Calculated properties

We ran r2SCAN+U on Ba2VO(PO4)2 [C2/c] (at 300 K) and found that its lattice thermal conductivity along the a axis is 1.2 W/m·K, its lattice thermal conductivity κ_l in the b direction is 0.80 W/m·K and its κ_L along c is 1.6 W/m·K.
We ran r2SCAN+U on ZnMnTiP3O12 [Cc, monoclinic] (calculated at 300 K) and found that its phonon thermal conductivity is 1.2 W/m·K, its lattice thermal conductivity κ_pure of isotopically pure material is 1.2 W/m·K, its lattice thermal conductivity of a polycrystal with 100 nm grains is 1.2 W/m·K, its phonon thermal diffusivity is 0.53 mm²/s, its volumetric specific heat at constant volume is 2.27 MJ/(m³ K) and its heat-capacity-weighted phonon–phonon linewidth in per cent of frequency is 7.1.
We ran r2SCAN on SrGeS2 [Pm, monoclinic] (calculated at 600 K) and found that its lattice thermal conductivity along the a axis is 1.2 W/m·K, its lattice thermal conductivity κ_l in the b direction is 1.5 W/m·K and its κ_L along c is 1.3 W/m·K.
When Na2CuF4 [P21/c] (at 300 K) is calculated with r2SCAN, the phonon thermal conductivity is 2.3 W/m·K, the lattice thermal conductivity κ_pure of isotopically pure material is 2.3 W/m·K, the lattice thermal conductivity of a polycrystal with 100 nm grains is 2.0 W/m·K, the phonon thermal diffusivity is 0.75 mm²/s, the volumetric specific heat at constant volume is 3.03 MJ/(m³ K) and the heat-capacity-weighted phonon–phonon linewidth in per cent of frequency is 5.2.
When Pt3Rb2S4 [Fmmm, orthorhombic] (calculated at 600 K) is calculated with r2SCAN+rVV10, the phonon thermal conductivity is 1.2 W/m·K, the lattice thermal conductivity κ_pure of isotopically pure material is 1.2 W/m·K, the lattice thermal conductivity of a polycrystal with 100 nm grains is 1.1 W/m·K, the phonon thermal diffusivity is 0.70 mm²/s, the volumetric specific heat at constant volume is 1.66 MJ/(m³ K) and the heat-capacity-weighted phonon–phonon linewidth in per cent of frequency is 3.9.
We ran r2SCAN+rVV10 on tantalum tetrachloride [C2/m, monoclinic] (calculated at 300 K) and found that its phonon thermal conductivity is 3.4 W/m·K, its lattice thermal conductivity κ_pure of isotopically pure material is 3.4 W/m·K, its lattice thermal conductivity of a polycrystal with 100 nm grains is 2.6 W/m·K, its phonon thermal diffusivity is 2.1 mm²/s, its volumetric specific heat at constant volume is 1.57 MJ/(m³ K) and its heat-capacity-weighted phonon–phonon linewidth in per cent of frequency is 2.0.
When Li4PbO4 [Cmcm] (at 300 K) is calculated with r2SCAN, the lattice thermal conductivity along the a axis is 7.9 W/m·K, the lattice thermal conductivity κ_l in the b direction is 6.0 W/m·K and the κ_L along c is 9.9 W/m·K.
When ZnHg2S3 [Cmc21, orthorhombic] (calculated at 300 K) is calculated with r2SCAN, the phonon thermal conductivity is 0.76 W/m·K, the lattice thermal conductivity κ_pure of isotopically pure material is 0.76 W/m·K, the lattice thermal conductivity of a polycrystal with 100 nm grains is 0.55 W/m·K, the phonon thermal diffusivity is 0.47 mm²/s, the volumetric specific heat at constant volume is 1.63 MJ/(m³ K) and the heat-capacity-weighted phonon–phonon linewidth in per cent of frequency is 4.7.
When Ba3Se2S [C2/c] (at 600 K) is calculated with r2SCAN+rVV10, the lattice thermal conductivity along the a axis is 2.4 W/m·K, the lattice thermal conductivity κ_l in the b direction is 2.3 W/m·K and the κ_L along c is 2.5 W/m·K.
When Au3BiO6 [C2/m, monoclinic] (calculated at 300 K) is calculated with r2SCAN, the phonon thermal conductivity is 3.6 W/m·K, the lattice thermal conductivity κ_pure of isotopically pure material is 3.6 W/m·K, the lattice thermal conductivity of a polycrystal with 100 nm grains is 2.8 W/m·K, the phonon thermal diffusivity is 1.6 mm²/s, the volumetric specific heat at constant volume is 2.26 MJ/(m³ K) and the heat-capacity-weighted phonon–phonon linewidth in per cent of frequency is 3.7.
When VLa2LiO6 [P-1, triclinic] (calculated at 600 K) is calculated with r2SCAN, the lattice thermal conductivity along the a axis is 2.8 W/m·K, the lattice thermal conductivity κ_l in the b direction is 2.7 W/m·K and the κ_L along c is 1.5 W/m·K.
When CrN [P63/mmc] (at 600 K) is calculated with r2SCAN, the lattice thermal conductivity along the a axis is 31 W/m·K, the lattice thermal conductivity κ_l in the b direction is 31 W/m·K and the κ_L along c is 36 W/m·K.
When Bi2Sr2O2Se3 [C2/m, monoclinic] (calculated at 600 K) is calculated with r2SCAN, the lattice thermal conductivity along the a axis is 0.52 W/m·K, the lattice thermal conductivity κ_l in the b direction is 1.3 W/m·K and the κ_L along c is 0.47 W/m·K.
When CoBaP2O7 [P-1, triclinic] (calculated at 600 K) is calculated with r2SCAN+U, the phonon thermal conductivity is 1.2 W/m·K, the lattice thermal conductivity κ_pure of isotopically pure material is 1.2 W/m·K, the lattice thermal conductivity of a polycrystal with 100 nm grains is 1.1 W/m·K, the phonon thermal diffusivity is 0.43 mm²/s, the volumetric specific heat at constant volume is 2.74 MJ/(m³ K) and the heat-capacity-weighted phonon–phonon linewidth in per cent of frequency is 5.5.
We ran r2SCAN on AlLaBaO4 [P212121, orthorhombic] (calculated at 300 K) and found that its lattice thermal conductivity along the a axis is 2.2 W/m·K, its lattice thermal conductivity κ_l in the b direction is 2.2 W/m·K and its κ_L along c is 2.2 W/m·K.
When NiO2 [R-3m] (at 300 K) is calculated with r2SCAN+U+rVV10, the phonon thermal conductivity is 280 W/m·K, the lattice thermal conductivity κ_pure of isotopically pure material is 340 W/m·K, the lattice thermal conductivity of a polycrystal with 100 nm grains is 95 W/m·K, the phonon thermal diffusivity is 100 mm²/s, the volumetric specific heat at constant volume is 2.76 MJ/(m³ K) and the heat-capacity-weighted phonon–phonon linewidth in per cent of frequency is 0.17.
When Ni2ZrSnO6 [R3] (at 300 K) is calculated with r2SCAN+U, the phonon thermal conductivity is 13 W/m·K, the lattice thermal conductivity κ_pure of isotopically pure material is 13 W/m·K, the lattice thermal conductivity of a polycrystal with 100 nm grains is 6.9 W/m·K, the phonon thermal diffusivity is 4.6 mm²/s, the volumetric specific heat at constant volume is 2.87 MJ/(m³ K) and the heat-capacity-weighted phonon–phonon linewidth in per cent of frequency is 1.6.
When BaMg2Sb2 [P-3m1] (at 600 K) is calculated with r2SCAN+rVV10, the lattice thermal conductivity along the a axis is 3.4 W/m·K, the lattice thermal conductivity κ_l in the b direction is 3.4 W/m·K and the κ_L along c is 3.2 W/m·K.
When barium cobalt vanadate [I41/acd, tetragonal] (calculated at 600 K) is calculated with r2SCAN+U, the phonon thermal conductivity is 1.7 W/m·K, the lattice thermal conductivity κ_pure of isotopically pure material is 1.7 W/m·K, the lattice thermal conductivity of a polycrystal with 100 nm grains is 1.5 W/m·K, the phonon thermal diffusivity is 0.56 mm²/s, the volumetric specific heat at constant volume is 3.03 MJ/(m³ K) and the heat-capacity-weighted phonon–phonon linewidth in per cent of frequency is 4.8.
Experimentally, FeO (Fm-3m) has a thermal conductivity of 2.3 W/(m K) (polycrystal, 298 K, laser flash). Experimentally, FeO (wustite, Fm-3m) has a thermal conductivity of 10 W/(m K) (296 K). When iron(II) oxide [C2/c, monoclinic] (calculated at 300 K) is calculated with r2SCAN+U, the lattice thermal conductivity along the a axis is 9.8 W/m·K, the lattice thermal conductivity κ_l in the b direction is 10 W/m·K and the κ_L along c is 8.3 W/m·K.
When PdP2O6 [Pmna] (at 600 K) is calculated with r2SCAN, the lattice thermal conductivity along the a axis is 5.0 W/m·K, the lattice thermal conductivity κ_l in the b direction is 9.1 W/m·K and the κ_L along c is 6.0 W/m·K.
When L12 Co3V (calculated at 600 K) is calculated with r2SCAN (remark: metallic, and in good metals electrons carry most of the heat; the lattice part leaves out scattering by electrons, so may be too high), the phonon thermal conductivity is 22 W/m·K, the lattice thermal conductivity κ_pure of isotopically pure material is 22 W/m·K, the lattice thermal conductivity of a polycrystal with 100 nm grains is 19 W/m·K, the phonon thermal diffusivity is 6.0 mm²/s, the volumetric specific heat at constant volume is 3.74 MJ/(m³ K) and the heat-capacity-weighted phonon–phonon linewidth in per cent of frequency is 0.77.
When In6Se7 [P21/m] (at 300 K) is calculated with r2SCAN+rVV10, the lattice thermal conductivity along the a axis is 0.48 W/m·K, the lattice thermal conductivity κ_l in the b direction is 0.83 W/m·K and the κ_L along c is 0.39 W/m·K.
When BiMnO5P [P21/c, monoclinic] (calculated at 300 K) is calculated with r2SCAN+U, the phonon thermal conductivity is 1.7 W/m·K, the lattice thermal conductivity κ_pure of isotopically pure material is 1.7 W/m·K, the lattice thermal conductivity of a polycrystal with 100 nm grains is 1.4 W/m·K, the phonon thermal diffusivity is 0.76 mm²/s, the volumetric specific heat at constant volume is 2.23 MJ/(m³ K) and the heat-capacity-weighted phonon–phonon linewidth in per cent of frequency is 3.8.
When PrSF [P4/nmm] (at 300 K) is calculated with r2SCAN, the lattice thermal conductivity along the a axis is 5.8 W/m·K, the lattice thermal conductivity κ_l in the b direction is 5.8 W/m·K and the κ_L along c is 5.1 W/m·K.
When germanium(IV) sulfate [C2/c, monoclinic] (calculated at 300 K) is calculated with r2SCAN+rVV10, the phonon thermal conductivity is 2.9 W/m·K, the lattice thermal conductivity κ_pure of isotopically pure material is 2.9 W/m·K, the lattice thermal conductivity of a polycrystal with 100 nm grains is 2.3 W/m·K, the phonon thermal diffusivity is 1.4 mm²/s, the volumetric specific heat at constant volume is 2.00 MJ/(m³ K) and the heat-capacity-weighted phonon–phonon linewidth in per cent of frequency is 2.8.
When Sm2Ta2O7Cl2 [C2/m] (at 300 K) is calculated with r2SCAN, the phonon thermal conductivity is 5.8 W/m·K, the lattice thermal conductivity κ_pure of isotopically pure material is 5.8 W/m·K, the lattice thermal conductivity of a polycrystal with 100 nm grains is 4.2 W/m·K, the phonon thermal diffusivity is 2.5 mm²/s, the volumetric specific heat at constant volume is 2.31 MJ/(m³ K) and the heat-capacity-weighted phonon–phonon linewidth in per cent of frequency is 1.8.
When ZnBeS2 [Pna21] (at 600 K) is calculated with r2SCAN, the lattice thermal conductivity along the a axis is 7.7 W/m·K, the lattice thermal conductivity κ_l in the b direction is 7.5 W/m·K and the κ_L along c is 8.3 W/m·K.
When CaMn2PN [Cmcm] (at 300 K) is calculated with r2SCAN, the lattice thermal conductivity along the a axis is 11 W/m·K, the lattice thermal conductivity κ_l in the b direction is 9.8 W/m·K and the κ_L along c is 13 W/m·K.
We ran r2SCAN+U on CoZnCuF6 [C2/c, monoclinic] (calculated at 300 K) and found that its lattice thermal conductivity along the a axis is 4.1 W/m·K, its lattice thermal conductivity κ_l in the b direction is 3.1 W/m·K and its κ_L along c is 2.7 W/m·K.
When Ba2GeSe4 [Ama2, orthorhombic] (calculated at 300 K) is calculated with r2SCAN+rVV10, the phonon thermal conductivity is 0.53 W/m·K, the lattice thermal conductivity κ_pure of isotopically pure material is 0.55 W/m·K, the lattice thermal conductivity of a polycrystal with 100 nm grains is 0.45 W/m·K, the phonon thermal diffusivity is 0.43 mm²/s, the volumetric specific heat at constant volume is 1.24 MJ/(m³ K) and the heat-capacity-weighted phonon–phonon linewidth in per cent of frequency is 3.3.
When bismuth triborate [Pca21, orthorhombic] (calculated at 300 K) is calculated with r2SCAN, the lattice thermal conductivity along the a axis is 3.7 W/m·K, the lattice thermal conductivity κ_l in the b direction is 4.8 W/m·K and the κ_L along c is 6.9 W/m·K.